{"formula": "AlBN2", "sg": "R3m, No. 160", "xc": "HSE06", "density [g/cm³]": 3.361, "mean distance to the nearest neighbour [Å]": 1.638, "lattice constant a [Å]": 2.841, "lattice constant c [Å]": 13.95, "mean distance from the Al site to its 4 nearest neighbours [Å]": 1.816}
{"formula": "NbWCu2Al4", "sg": "C2, No. 5", "xc": "BEEF-vdW", "density of states within about 0.4 eV of the Fermi level [states/eV per atom]": 0.603}
{"formula": "Cu2MgCl4", "sg": "Aem2, No. 39", "case": "2 GPa", "xc": "PBEsol+D3", "calculated band gap [eV]": 1.27}
{"formula": "AsCl3 (arsenic trichloride)", "sg": "R-3, No. 148", "xc": "rev-vdW-DF2", "volume [Å³/atom]": 28.6}
{"formula": "C2H3P", "sg": "Cmc2_1, No. 36", "case": "lattice parameters set to C2H3As values", "xc": "HSE06+D3", "remark": "doubtful", "mean electron mass [m_e]": 1.64}
{"formula": "MnIr8", "sg": "I4/mmm, No. 139", "xc": "PET-OMat-S (machine-learned potential)", "remark": "without LO-TO splitting", "top optical phonon [cm-1]": 204}
{"formula": "ordered Mg0.875Zn0.125", "sg": "P-6m2, No. 187", "xc": "HSE06", "calculated band gap [eV]": 0.00}
{"formula": "scheelite-type yttrium orthovanadate", "case": "3 GPa", "xc": "PBEsol", "volume [Å³/atom]": 11.4, "experiment": "YVO4 (I41/amd) at ambient pressure: volume = 13.28 Å³/atom (diffraction)"}
{"formula": "K6H4ClF", "sg": "C2/m, No. 12", "xc": "DSH", "calculated smallest direct gap [eV]": 6.860}
{"formula": "CoNi3Se4", "sg": "P-43m", "case": "-1.5% biaxial strain in the (110) plane, other dimensions held", "xc": "HSE06", "remark": "doubtful", "calculated band gap [eV]": 0.00}
{"formula": "Y4TiSb5", "sg": "I4/m, No. 87", "xc": "MACE-MPA-0 (machine-learned potential)", "shear modulus (Hill average) [GPa]": 36.28, "Young's modulus (Hill average) [GPa]": 90.81, "elastic constant C11 [GPa]": 134.0, "elastic constant C12 [GPa]": 33.68, "elastic constant C13 [GPa]": 17.77, "elastic constant C33 [GPa]": 142.4}
{"formula": "InAu2Sb", "sg": "P4/mmm", "xc": "PBEsol", "lattice constant a [Å]": 3.977, "lattice constant c [Å]": 5.665, "density [g/cm³]": 11.68, "mean distance to the nearest neighbour [Å]": 2.812}
{"formula": "NaLiGeTeO6", "sg": "R3", "xc": "PBEsol", "volume [Å³/atom]": 11.7}
{"formula": "RuPd3Co2Si3", "sg": "Amm2, No. 38", "xc": "rVV10", "density of states within about 0.2 eV of the Fermi level [states/eV per atom]": 0.799, "spin polarisation near the Fermi level [%]": -38.92, "largest spin moment on one atom [μB]": 0.906}
{"formula": "ordered ZnS0.25Se0.75", "sg": "Pmm2, No. 25", "xc": "PBEsol", "mean electron mass [m_e]": 0.11}
{"formula": "TiCrAl6", "sg": "P4/mmm, No. 123", "xc": "TASK", "calculated band gap [eV]": 0.00}
{"formula": "Sn3PbO8", "sg": "Pm", "case": "-1% biaxial strain in the (001) plane", "xc": "CAM-B3LYP", "calculated smallest direct gap [eV]": 4.976, "median energy of the optical transitions [eV]": 12.79}
{"formula": "C6H7NO3", "sg": "P2_1/m, No. 11", "xc": "HSE03", "mean electron mass [m_e]": 2.61}
{"formula": "HfNb2CrC4", "sg": "C2/m, No. 12", "xc": "HSE06", "density of states within about 0.2 eV of the Fermi level [states/eV per atom]": 0.159, "spin polarisation near the Fermi level [%]": -43.24, "largest spin moment on one atom [μB]": 2.578}
{"formula": "Mn8Cr", "sg": "I4/mmm", "case": "on the lattice of V8Cr", "xc": "PBEsol+DMFT", "largest lasting moment of a d shell in the paramagnet [μB]": 2.559, "largest instantaneous moment of a d shell [μB]": 3.067}
{"formula": "Hf2IrSi2", "sg": "P4/mbm", "case": "+1.5% shear strain between [100] and [001]", "xc": "r2SCAN", "density of states within about 0.2 eV of the Fermi level [states/eV per atom]": 0.376, "energy relative to the unstrained cell [meV/atom]": 1.513, "shear stress [GPa]": 1.988}
{"formula": "LuSF", "sg": "R-3m, No. 166", "xc": "TASK", "hole mass (harmonic mean over directions) [m_e]": 0.625}
{"formula": "ordered Mg0.25Cd0.75Se", "sg": "C2/m, No. 12", "case": "+3% axial strain in the [100] direction", "xc": "HSE06", "volume [Å³/atom]": 22.7}
{"formula": "PSb2Te4", "sg": "R-3m, No. 166", "xc": "rev-vdW-DF2", "volume [Å³/atom]": 29.6}
{"formula": "zinc silicate-V", "sg": "Imma, No. 74", "case": "ε_biax = -2.4% in the (100) plane", "xc": "r2SCAN", "hole mass (harmonic mean over directions) [m_e]": 1.220, "energy relative to the unstrained cell [meV/atom]": 12.09, "mean in-plane stress, positive in tension [GPa]": -8.269}
{"formula": "PdPtSi2", "sg": "P4mm, No. 99", "case": "-0.5% axial strain in the [100] direction", "xc": "revTPSS", "calculated band gap [eV]": 0.00}
{"formula": "Na4CdAs2", "sg": "R-3m, No. 166", "xc": "HSE06", "energy of formation [eV/atom]": -0.46}
{"formula": "VPtAl", "sg": "P63/mmc", "case": "on the lattice of MnPtAl", "xc": "r2SCAN", "net moment [μB/atom]": 0.76}
{"formula": "RhCo6", "sg": "C2/m, No. 12", "case": "ε_biax = +0.5% in the (001) plane", "xc": "PBEsol", "density of states within about 0.2 eV of the Fermi level [states/eV per atom]": 1.252, "spin polarisation near the Fermi level [%]": -51.97, "largest spin moment on one atom [μB]": 1.690, "energy relative to the unstrained cell [meV/atom]": 0.654, "mean in-plane stress, positive in tension [GPa]": 2.171}
{"formula": "AgPAsN", "sg": "C2", "case": "C2 order with 50% unlike pairs", "xc": "PBEsol", "energy of formation [eV/atom]": 0.15}
{"formula": "Ba6Cu5O15", "sg": "R32, No. 155", "xc": "SevenNet-0 (machine-learned potential)", "remark": "without LO-TO splitting", "top optical phonon [cm-1]": 532}
{"formula": "LiCa2AgCl6", "sg": "R3, No. 146", "case": "2 GPa", "xc": "PBEsol", "mean electron mass [m_e]": 0.48}